Hf5Sb4 (#193), point defect Zr(Hf) (14-fold site), 1/20 substitution / GGA-PBE / N(E) within ~0.4 eV of EF: 0.581 states/eV per atom
ZrPtSi2 (Pmc21), (010) surface, 20.8 Å film / GGA-PBEsol / N(E) within ~0.2 eV of EF: 0.608 states/eV per atom
InTe, point defect V(In)^0 in a sheet, supercell of 36 atoms / HSE06+D3(BJ) / computed widest gap in the density of states around EF: 1.219 eV / computed HOMO-LUMO gap: 0.113 eV / total spin magnetic moment of the cell: 1 Bohr magnetons / maximum spin magnetic moment on a single atom: 0.079 Bohr magnetons
A15 Nb3Sn (#223) / GGA-PBEsol / volume per atom: 18 Å3/atom [lab value: volume 18.33 Å³/atom (diffraction)]
wurtzite InSb / PET-OMAD-S (machine-learned potential) / volume per atom: 35 Å3/atom [lab value: InSb (F-43m): volume 34.12 Å³/atom (diffraction)]
stishovite (SiO2) (#136) / LDA / computed direct band gap: 5.391 eV [lab value: optical gap 8.75 eV (single crystal, 290 K, optical absorption threshold)]
ordered Cd0.5Hg0.5S (#31), (1 0 0) slab, 6.3 Å thick film / GGA-PBE / computed direct band gap: 1.642 eV
Sb2Te3 (#166), ultrathin sheet, 1L / r²SCAN+rVV10 / conduction band minimum below the vacuum level: 4.1 eV